Simulation summary

| Crystal | Space group | Case | Functional | Remark | ΔH_f [eV atom⁻¹] | experiment |
|---|---|---|---|---|---|---|
| Mg2CdHg2Se5 | I-4m2 | - | MACE-MPA-0 (machine-learned potential) | - | -0.7 | - |
| OsCoSi4 | Cmce | - | DFT-PBE | - | -0.4 | - |
| Na2TaNbO6 | Amm2 | - | r2SCAN+rVV10 | doubtful: it includes the strain energy of another functional's geometry | -2.8 | - |
| Zr2Si3C5 | R3m | - | DFT (r2SCAN) | doubtful: it includes the strain energy of another functional's geometry | -0.1 | - |
| BaCaZr2O6 | P4/mmm | - | DFT-PBEsol | doubtful: it includes the strain energy of another functional's geometry | -3.3 | - |
| LiTaO3 | P4/mbm | - | SevenNet-0 (machine-learned potential) | - | -2.7 | LiTaO3 (rhombohedral, R3c): formation enthalpy -1416 kJ/mol (powder, 298 K, oxide melt solution calorimetry with thermochemical cycle) |
| TaSe2 | R-3m | - | PBE+D3(BJ) | - | -0.8 | - |
| TiMo3Se3Te5 | P3m1 | - | optB88-vdW | doubtful: it includes the strain energy of another functional's geometry | -0.4 | - |
| Cs4RhCuC4 | P-3m1 | - | DFT-PBEsol | - | 0.2 | - |
| ordered PtSi0.25Ge0.75 | Pm | - | DFT-PBE | - | -0.3 | - |
| scheelite-type hafnium silicate | I4_1/a | - | MACE-MPA-0 (machine-learned potential) | - | -3.3 | HfSiO4 (I41/amd): formation enthalpy -2050 kJ/mol (powder, 298 K, drop solution calorimetry) |
| Ta2NbC3 | Ima2 | - | DFT (LDA) | - | -0.1 | - |
| InGa2Sb3 | P3m1 | - | DFT (r2SCAN) | - | -0.2 | - |
| Sr2RuSnO6 | I4/m | - | DFT (r2SCAN) | not the ground state; doubtful: it includes the strain energy of another functional's geometry | -2.3 | - |
| Ba2ZrHfO6 | P4/mmm | - | MACE-MPA-0 (machine-learned potential) | - | -3.5 | - |
| zinc-blende gallium bismuthide | - | - | MACE-MPA-0 (machine-learned potential) | - | 0.0 | - |
| WC-type niobium nitride | P-6m2 | - | DFT-PBEsol | - | -1.4 | NbN (phase not stated): formation enthalpy -236.4 kJ/mol (298.15 K) |
| Hf5Zr2C7 | I4/mmm | - | PET-OMAD-S (machine-learned potential) | - | -1.0 | - |
| ordered Cd0.5Zn0.5S | P3m1 | - | DFT-PBE | - | -0.7 | - |
| SnCoPF | P4/mmm | - | DFT-PBE | - | -0.4 | - |
| ZrZn2Al | P4/mmm | - | DFT-PBEsol | - | -0.4 | - |
| Zr3GeSi2N8 | Pm | - | PET-MAD-S 1.6 (machine-learned potential) | - | -1.1 | - |
| ordered Pt2Ge0.5Si0.5 | P-6m2 | - | DFT (r2SCAN) | - | -0.3 | - |
| PdPtTe2 | R3m | - | optB88-vdW | - | -0.2 | - |
| PbSr3F8 | C2/m | - | PET-MAD-S 1.6 (machine-learned potential) | - | -3.9 | - |
| RbMnSn4 | Pnma | - | DFT-PBE | - | 0.0 | - |
| ZrTiN2 | P4/mmm | - | DFT-PBE | - | -1.7 | - |
| SnGeSbGaSe5 | P3m1 | - | r2SCAN+rVV10 | doubtful: it includes the strain energy of another functional's geometry | -0.3 | - |
| VCoSi | F-43m | - | DFT-PBE | - | -0.6 | - |
| SnCdO2 | - | atomically thin sheet | DFT-PBE | - | -0.9 | - |
| Li5Cr4CoO10 | R-3m | - | PBE+U | - | -2.3 | - |
| HfTaV2Si4 | Pmmm | - | DFT (r2SCAN) | doubtful: it includes the strain energy of another functional's geometry | -0.3 | - |